HgTe (mercury telluride) [No. 154], +1.5% (0001) biaxial strain by DFT (r2SCAN) => lowest zone-center optical phonon frequency (negative if imaginary) 21.81 cm-1
NiPtCuAl [No. 216] by DFT (r2SCAN) => calculated energy gap 0.00 eV
Ti4RhAl7 [Pmmm] by DFT-PBEsol => DOS within ~0.4 eV of E_F 0.656 states/eV per atom
Ge11C [No. 8] by MS2 (remark: doubtful: it includes the strain energy of another functional's geometry) => heat of formation 0.23 eV per atom
ordered Sc0.25Al0.75N [No. 156] by DFT (r2SCAN) => atomic volume 11.4 Å3/atom
SnWO5 [Cm], +1.5% biaxial strain in the (001) plane by DFT-PBEsol => calculated min. direct gap 2.218 eV
2H-WSe2 [P63/mmc], -2.25% biaxial strain in the (0001) plane, other dimensions held by rev-vdW-DF2 (remark: without LO-TO splitting) => maximum zone-center phonon frequency (no LO-TO splitting) 307 cm-1 [lab value: unstrained WSe2 (P63/mmc): highest zone-centre phonon 310 cm⁻¹ (resonant Raman scattering)]
Sc2GaAlO6 [R3] by SevenNet-l3i5 (machine-learned potential) => second-order elastic constant C44 77.86 GPa, VRH Poisson's ratio 0.303, polycrystalline P-wave velocity 8.281 km/s, transverse sound velocity v_t of the polycrystalline aggregate 4.399 km/s, Θ_D (elastic) 664.9 K